DFT results

At the r2SCAN level, Li4BaAs2 (space group No. 166) shows a mean atomic volume of 20.7 Å³ per atom.
At the PBEsol level, TaV2Ge6 (space group No. 21) shows a mean atomic volume of 14.8 Å³ per atom.
At the HSE06 level, CdGa4Sb4Te (space group No. 8) shows a mean atomic volume of 30.0 Å³ per atom.
According to CHGNet 0.3.0+D3(BJ) (machine-learned potential), silicon monophosphide (SiP) (space group No. 160) (remark: doubtful: it relaxed to a cell whose proportions differ from the given one's by over 8%) has a mean atomic volume of 19.8 Å³ per atom. Experiment gives SiP (Cmc21) a volume of 20.64 Å³/atom (293 K, diffraction).
According to HSE06, Sr4SbBr5 (space group No. 12) has a mean atomic volume of 39.4 Å³ per atom.
At the PBEsol level, disodium peroxide (NaO) (space group No. 136) shows a mean atomic volume of 15.1 Å³ per atom. In experiments on NaO (P-62m), the volume is 12.40 Å³/atom (diffraction).
At the PBEsol level, Sr4Pt2Au (space group No. 166) shows a mean atomic volume of 28.0 Å³ per atom.
At the HSE06+D3(BJ) level, NbPtS4 (space group No. 10) shows a mean atomic volume of 18.4 Å³ per atom.
At the r2SCAN level, Y2Ni2O5 (space group P42/m) shows a mean atomic volume of 11.4 Å³ per atom.
According to HSE06, RbKBa4Bi2O10 (space group No. 12) has a mean atomic volume of 18.8 Å³ per atom.
According to r2SCAN, LaCo2Ga5 (space group No. 71) has a mean atomic volume of 16.8 Å³ per atom.
According to PET-OMAD-S (machine-learned potential), MgGeN2 (space group I-42d) has a mean atomic volume of 11.8 Å³ per atom.
According to r2SCAN, CaScSe2 (space group No. 123) has a mean atomic volume of 22.9 Å³ per atom.
According to r2SCAN, Sc3GaN4 (space group C2/m) has a mean atomic volume of 10.9 Å³ per atom.
At the PET-MAD-S 1.6 (machine-learned potential) level, Y2PtTe (space group No. 166) shows a mean atomic volume of 27.4 Å³ per atom.
According to PET-OMAD-S (machine-learned potential), Zr4AuAg (space group No. 123) has a mean atomic volume of 20.5 Å³ per atom.